Calculated properties

polarite (PdBi); PBEsol; a: 8.765 Å; cell length b: 7.196 Å; c-axis lattice parameter: 10.59 Å; crystallographic density Dx: 12.54 g/cm3; nearest-neighbor distance averaged over all atoms: 2.850 Å; shortest Bi–neighbor distance in the first coordination shell: 2.845 Å [expt.: a = 8.707, b = 7.203, c = 10.662 Å (diffraction, on the paper's own axes); PdBi (sobolevskite, P63/mmc): density = 11.88 g/cm³ (X-ray density)]
GaAlSb2 (space group P3m1), -1.5% uniaxial strain along [11-20]; PBEsol; a: 4.327 Å; c-axis lattice parameter: 21.45 Å; crystallographic density Dx: 4.922 g/cm3; nearest-neighbor distance averaged over all atoms: 2.643 Å; shortest Al–neighbor distance in the first coordination shell: 2.646 Å; maximum first-shell Al–neighbour separation r_max: 2.679 Å
WNbO4 (space group Cmmm, orthorhombic); PBE; a: 7.021 Å; cell length b: 7.085 Å; c-axis lattice parameter: 2.794 Å; crystallographic density Dx: 8.143 g/cm3; nearest-neighbor distance averaged over all atoms: 2.006 Å; shortest W–neighbor distance in the first coordination shell: 1.969 Å
NiSbTe4 (space group P2/m, monoclinic), -0.8% uniaxial strain along [100]; PBE+D3(BJ); a: 5.216 Å; cell length b: 4.002 Å; c-axis lattice parameter: 7.431 Å; crystallographic density Dx: 7.402 g/cm3; nearest-neighbor distance averaged over all atoms: 2.696 Å; shortest Ni–neighbor distance in the first coordination shell: 2.630 Å
FeCo3S8 (space group R-3); PBE; a: 7.742 Å; c-axis lattice parameter: 9.490 Å; crystallographic density Dx: 4.946 g/cm3; nearest-neighbor distance averaged over all atoms: 2.212 Å; shortest S–neighbor distance in the first coordination shell: 2.144 Å; maximum first-shell S–neighbour separation r_max: 2.305 Å
W2VCN2 (space group P3m1, trigonal), at 2 GPa; r2SCAN; a: 3.048 Å; c-axis lattice parameter: 17.38 Å; crystallographic density Dx: 10.90 g/cm3; nearest-neighbor distance averaged over all atoms: 1.925 Å; average distance from the V site to its 4 nearest neighbors: 1.891 Å
zinc-blende ZnS, at 3 GPa; PBE; a: 5.376 Å; crystallographic density Dx: 4.165 g/cm3; nearest-neighbor distance averaged over all atoms: 2.328 Å [expt.: ZnS (cubic, F-43m) at ambient pressure: a = 5.41 Å (300 K); ZnS (sphalerite, F-43m) at ambient pressure: density = 4.09 g/cm³]
Co4YC (space group P6/mmm, hexagonal); PBE; a: 5.001 Å; c-axis lattice parameter: 6.675 Å
Zr2PbSrO6 (space group Pmm2, orthorhombic); PBEsol; a: 4.113 Å; cell length b: 8.260 Å; c-axis lattice parameter: 4.215 Å; crystallographic density Dx: 6.648 g/cm3; nearest-neighbor distance averaged over all atoms: 2.145 Å; shortest O–neighbor distance in the first coordination shell: 1.992 Å
ordered CdSe0.4Te0.6 (space group I-4m2, tetragonal); PBE; a: 4.574 Å; c-axis lattice parameter: 32.08 Å; crystallographic density Dx: 5.457 g/cm3; nearest-neighbor distance averaged over all atoms: 2.781 Å; shortest Cd–neighbor distance in the first coordination shell: 2.712 Å; maximum first-shell Cd–neighbour separation r_max: 2.851 Å
ordered GaP0.5As0.5 (space group Pmn2_1, orthorhombic); r2SCAN; a: 3.929 Å; cell length b: 7.863 Å; c-axis lattice parameter: 5.556 Å; crystallographic density Dx: 4.747 g/cm3; nearest-neighbor distance averaged over all atoms: 2.381 Å
ordered Sn0.625Ge0.375 (space group Cm, monoclinic), +2% uniaxial strain along [010]; r2SCAN; a: 16.24 Å; cell length b: 4.491 Å; c-axis lattice parameter: 7.580 Å; crystallographic density Dx: 5.484 g/cm3; nearest-neighbor distance averaged over all atoms: 2.644 Å; shortest Sn–neighbor distance in the first coordination shell: 2.648 Å
sillimanite (Al2SiO5) (space group Pnma), -1.5% biaxial strain in the (100) plane; PBEsol; a: 7.814 Å; cell length b: 5.703 Å; c-axis lattice parameter: 7.405 Å; crystallographic density Dx: 3.262 g/cm3; nearest-neighbor distance averaged over all atoms: 1.678 Å; shortest O–neighbor distance in the first coordination shell: 1.586 Å [expt.: Al2SiO5 (Pnma): a = 7.681, b = 5.777, c = 7.488 Å (298 K, diffraction, on the paper's own axes); unstrained Al2SiO5 (sillimanite, Pnma): density = 3.248 g/cm³ (298 K, X-ray diffraction)]
HfO2 (space group P42/nmc), -1% biaxial strain in the (001) plane; PBEsol; a: 3.517 Å; c-axis lattice parameter: 5.154 Å; crystallographic density Dx: 10.97 g/cm3; nearest-neighbor distance averaged over all atoms: 2.047 Å; shortest O–neighbor distance in the first coordination shell: 2.047 Å; maximum first-shell O–neighbour separation r_max: 2.047 Å [expt.: unstrained HfO2 (phase not stated): density = 10.2 g/cm³]
ordered Zr0.25Ti0.75O2 (space group Cmmm, orthorhombic); LDA; a: 6.494 Å; cell length b: 6.549 Å; c-axis lattice parameter: 6.003 Å; crystallographic density Dx: 4.720 g/cm3; nearest-neighbor distance averaged over all atoms: 1.945 Å; shortest O–neighbor distance in the first coordination shell: 1.918 Å
RbBa4Sb3O (space group I4/mcm), +1% biaxial strain in the (001) plane; PBE; a: 9.144 Å; c-axis lattice parameter: 16.56 Å; crystallographic density Dx: 4.874 g/cm3; nearest-neighbor distance averaged over all atoms: 2.896 Å; shortest O–neighbor distance in the first coordination shell: 2.545 Å; maximum first-shell O–neighbour separation r_max: 2.545 Å [expt.: unstrained RbBa4Sb3O (I4/mcm): a = 8.937 Å (X-ray diffraction)]
WTaS2Se2 (space group P-6m2, hexagonal); PBE+D3(BJ); a: 3.283 Å; c-axis lattice parameter: 12.41 Å; crystallographic density Dx: 8.407 g/cm3; nearest-neighbor distance averaged over all atoms: 2.502 Å
Cu8NiSb3 (space group I-4m2, tetragonal), +0.5% uniaxial strain along [001]; PBEsol; a: 3.817 Å; c-axis lattice parameter: 23.06 Å; crystallographic density Dx: 9.214 g/cm3; nearest-neighbor distance averaged over all atoms: 2.680 Å; shortest Sb–neighbor distance in the first coordination shell: 2.649 Å; maximum first-shell Sb–neighbour separation r_max: 2.742 Å
ordered Sn0.25Si0.75 (space group P-4m2, tetragonal), +2.25% uniaxial strain along [110]; PBE; a: 4.094 Å; c-axis lattice parameter: 5.755 Å; crystallographic density Dx: 3.495 g/cm3; nearest-neighbor distance averaged over all atoms: 2.463 Å; shortest Si–neighbor distance in the first coordination shell: 2.421 Å; maximum first-shell Si–neighbour separation r_max: 2.589 Å
AlYIn2N4 (space group P3m1, trigonal), +1.5% biaxial strain in the (0001) plane; PBE; a: 3.580 Å; c-axis lattice parameter: 11.15 Å; crystallographic density Dx: 5.384 g/cm3; nearest-neighbor distance averaged over all atoms: 2.095 Å; shortest In–neighbor distance in the first coordination shell: 2.177 Å; maximum first-shell In–neighbour separation r_max: 2.217 Å
MnS (space group R-3m, rhombohedral), -0.75% biaxial strain in the (0001) plane; PBE; a: 3.612 Å; c-axis lattice parameter: 8.885 Å; crystallographic density Dx: 4.316 g/cm3; nearest-neighbor distance averaged over all atoms: 2.558 Å; shortest Mn–neighbor distance in the first coordination shell: 2.558 Å; maximum first-shell Mn–neighbour separation r_max: 2.558 Å [expt.: unstrained MnS (alabandite, Fm-3m): density = 4.05 g/cm³ (given as specific gravity, natural mineral)]
LaMg7 (space group P4/mmm, tetragonal), +2% biaxial strain in the (001) plane; PBEsol; a: 5.069 Å; c-axis lattice parameter: 7.790 Å; crystallographic density Dx: 2.564 g/cm3; nearest-neighbor distance averaged over all atoms: 3.152 Å; shortest La–neighbor distance in the first coordination shell: 3.291 Å; maximum first-shell La–neighbour separation r_max: 3.584 Å
ordered Mo0.5W0.5PI (space group P-6m2, hexagonal), at 1 GPa; PBE+D3(BJ); a: 3.346 Å; c-axis lattice parameter: 12.17 Å; crystallographic density Dx: 8.382 g/cm3; nearest-neighbor distance averaged over all atoms: 2.611 Å; shortest W–neighbor distance in the first coordination shell: 2.438 Å; maximum first-shell W–neighbour separation r_max: 2.438 Å
Zr3NbO8 (space group P-4m2, tetragonal), -2% biaxial strain in the (001) plane; PBEsol; a: 3.501 Å; c-axis lattice parameter: 10.34 Å; crystallographic density Dx: 6.476 g/cm3; nearest-neighbor distance averaged over all atoms: 2.047 Å; shortest O–neighbor distance in the first coordination shell: 2.023 Å; maximum first-shell O–neighbour separation r_max: 2.620 Å
ordered GaTe0.25Se0.5S0.25 (space group P3m1, trigonal), -3% biaxial strain in the (0001) plane; PBE+D3(BJ); a: 3.705 Å; c-axis lattice parameter: 16.18 Å; crystallographic density Dx: 5.151 g/cm3; nearest-neighbor distance averaged over all atoms: 2.453 Å; shortest Te–neighbor distance in the first coordination shell: 2.588 Å; maximum first-shell Te–neighbour separation r_max: 2.588 Å
In2Sc3YN6 (space group Cm, monoclinic), -1.5% uniaxial strain along [100]; PBE; a: 14.18 Å; cell length b: 3.316 Å; c-axis lattice parameter: 6.544 Å; crystallographic density Dx: 5.939 g/cm3; nearest-neighbor distance averaged over all atoms: 2.246 Å; shortest In–neighbor distance in the first coordination shell: 2.266 Å
ZnO; LDA; a: 3.191 Å; c-axis lattice parameter: 5.158 Å; crystallographic density Dx: 5.941 g/cm3; nearest-neighbor distance averaged over all atoms: 1.946 Å; minimum pair distance r_min around Zn sites: 1.946 Å [expt.: a = 3.25, c = 5.206 Å (wurtzite, powder, biosynthesised at pH 12, crystallite size about 15 nm, X-ray diffraction), density = 5.66 g/cm³ (hexagonal)]
Pb4SSe3 (space group I4/mmm), +2.25% uniaxial strain along [001]; PBEsol; a: 6.044 Å; c-axis lattice parameter: 24.78 Å; crystallographic density Dx: 8.057 g/cm3; nearest-neighbor distance averaged over all atoms: 3.013 Å; shortest Se–neighbor distance in the first coordination shell: 3.022 Å; maximum first-shell Se–neighbour separation r_max: 3.208 Å
Ti4CN3 (space group C2/m, monoclinic); PBEsol; a: 9.919 Å; cell length b: 2.987 Å; c-axis lattice parameter: 5.173 Å; crystallographic density Dx: 5.400 g/cm3; nearest-neighbor distance averaged over all atoms: 2.105 Å; angle β between the conventional lattice vectors a and c: 100.0 deg
ordered In0.2Ga0.4Al0.4N (space group R3m, rhombohedral), -0.8% biaxial strain in the (11-20) plane; r2SCAN; a: 3.194 Å; c-axis lattice parameter: 39.42 Å; crystallographic density Dx: 5.376 g/cm3; nearest-neighbor distance averaged over all atoms: 1.922 Å; shortest Al–neighbor distance in the first coordination shell: 1.846 Å; maximum first-shell Al–neighbour separation r_max: 1.946 Å
SnTiBa2O6 (space group Pmm2, orthorhombic); PBE; a: 4.098 Å; cell length b: 8.140 Å; c-axis lattice parameter: 4.179 Å; crystallographic density Dx: 6.399 g/cm3; nearest-neighbor distance averaged over all atoms: 2.147 Å; shortest Ti–neighbor distance in the first coordination shell: 1.816 Å
ordered NaTa0.5Nb0.5O3 (space group R-3, rhombohedral), -2% uniaxial strain along [0001]; PBE; a: 5.578 Å; c-axis lattice parameter: 13.45 Å; crystallographic density Dx: 5.718 g/cm3; nearest-neighbor distance averaged over all atoms: 2.082 Å; shortest Ta–neighbor distance in the first coordination shell: 1.992 Å; maximum first-shell Ta–neighbour separation r_max: 1.992 Å